crystal  system  method  remark  result  lab value
1T'-molybdenum ditelluride  -  DFT-LDA  doubtful: it includes the strain energy of another functional's geometry  ΔHf -0.28 eV atom⁻¹  formation enthalpy = -84 kJ/mol (powder, 298.15 K, quoted from O'Hare and Hope)
(110)-oriented rock-salt sodium chloride surface  6.0 Å thick film  DFT (PBE)  -  average nearest-neighbour interatomic distance 2.784 Å; slab thickness between the outermost nuclei 3.997 Å; minimum distance between any two atoms 2.736 Å  -